r²SCAN predicts that Li8IrO6 [P63cm] (remark: doubtful: the k-mesh, or the interpolation on it, may be too coarse) has a D(E) averaged from about 0.4 eV below to about 0.4 eV above EF of 0.035 states/eV per atom.

PBE+D2 predicts that InGaSc2N4 [P-42m] has a calculated lowest direct bandgap of 1.840 eV.

LDA gives SbTe [P63/mmc] (remark: doubtful) a D(E) averaged from about 0.2 eV below to about 0.2 eV above EF of 0.696 states/eV per atom.

SCAN gives Mo3WTe8 [Imm2] (+2% (010) biaxial strain) a calculated bandgap of 0.75 eV.

PBEsol predicts that L12 FeNi3 (+1.5% uniaxial deformation along [001], cell otherwise fixed) has a total magnetic moment per atom of 1.20 μB per atom. In experiments on unstrained Fe0.25Ni0.75 (Pm-3m), the saturation moment per atom is 1.22 μB (single crystal, 300 K, atomically ordered, volume magnetization).

PBEsol predicts that Hf2SiGe [Pmma] has a D(E) averaged from about 0.2 eV below to about 0.2 eV above EF of 0.337 states/eV per atom.

PBE predicts that Ca2F3Cl [R3m] (at 2 GPa) (remark: doubtful) has a directionally averaged hole effective mass (harmonic mean) of 1.990 m_0.

PBE gives kagome LuMn6Sn6 [P6/mmm] (+2% equibiaxial strain in (0001), other strain components zero) a D(E) averaged from about 0.4 eV below to about 0.4 eV above EF of 0.610 states/eV per atom, a DOS spin polarization near EF of -17.88 %, a maximum spin magnetic moment on a single atom of 2.314 μB, a strain energy of 11.48 meV/atom and an avg. in-plane stress (+ = tension) of 5.057 GPa. In experiments on unstrained LuMn6Sn6 (P6/mmm), the ordered moment is 2.14 μB (for Mn, 2 K, neutron diffraction).

r²SCAN gives Mo3ReS4Te4 [Pm] a D(E) averaged from about 0.4 eV below to about 0.4 eV above EF of 0.304 states/eV per atom.

PET-OMat-S (machine-learned potential) predicts that RuCoPtSi6 [I4mm] has a cell volume per atom of 14.8 Å³ per atom.

PBE+U gives Pb2ZrMnO6 [P4mm] a maximum spin magnetic moment on a single atom of 3.100 μB.

PBE gives RuNi3Ge2Si2 [Pm] a cell volume per atom of 13.4 Å³ per atom.